| formula | space group | experimental value | theory | result |
|---|---|---|---|---|
| Ag₂GaAlO₄ | No. 164 | - | PBEsol | elastic constant C33 467.9 GPa; elastic constant C44 17.79 GPa |
| Sc₃AlO₆ | No. 146 | - | PBEsol | elastic constant C33 268.5 GPa; elastic constant C44 96.34 GPa; νH 0.292; longitudinal acoustic velocity (polycrystalline average) 8.915 km/s; isotropic aggregate VS 4.829 km/s; Debye temperature (elastic) 726.5 K |
| stishovite (silicon(IV) oxide) | - | C33 762 GPa (single crystal, Brillouin scattering), C44 252 GPa (stishovite (rutile structure), 298 K), Poisson's ratio 0.204 (ultrasonic sound velocities), longitudinal speed of sound 11.92 km/s (stishovite, 300 K), transverse speed of sound 7.17 km/s (at room temperature, by ultrasonic measurement, on a sintered polycrystal), Debye temperature 1217 K (stishovite, 298 K, from elastic constants, from room-temperature elastic moduli) | PBE | elastic constant C33 691.3 GPa; elastic constant C44 229.0 GPa; νH 0.201; longitudinal acoustic velocity (polycrystalline average) 11.42 km/s; isotropic aggregate VS 6.985 km/s; Debye temperature (elastic) 1146 K |
| ilmenite magnesium metastannate | - | - | PBEsol | elastic constant C33 227.0 GPa; elastic constant C44 70.84 GPa; νH 0.279; longitudinal acoustic velocity (polycrystalline average) 6.748 km/s; isotropic aggregate VS 3.733 km/s; Debye temperature (elastic) 551.0 K |
| InAl₂N₃ | No. 156 | - | PBE | elastic constant C33 365.7 GPa; elastic constant C44 69.07 GPa; νH 0.277; hardness (Vickers, empirical estimate) 12.86 GPa; longitudinal acoustic velocity (polycrystalline average) 7.647 km/s; isotropic aggregate VS 4.246 km/s |
| alpha-sodium aluminum dioxide | - | - | PBEsol | elastic constant C33 252.4 GPa; elastic constant C44 72.23 GPa; νH 0.205; longitudinal acoustic velocity (polycrystalline average) 8.667 km/s; isotropic aggregate VS 5.281 km/s; Debye temperature (elastic) 818.6 K |
| ordered Cd₀.₅Zn₀.₅Te | No. 115 | - | PBE | elastic constant C33 56.58 GPa; elastic constant C44 23.43 GPa; νH 0.310; longitudinal acoustic velocity (polycrystalline average) 3.419 km/s; isotropic aggregate VS 1.792 km/s; Debye temperature (elastic) 186.1 K |
| SnSi₅ | No. 156 | - | r2SCAN | elastic constant C33 181.7 GPa; elastic constant C44 51.14 GPa; νH 0.220; hardness (Vickers, empirical estimate) 8.619 GPa; longitudinal acoustic velocity (polycrystalline average) 7.032 km/s; isotropic aggregate VS 4.214 km/s |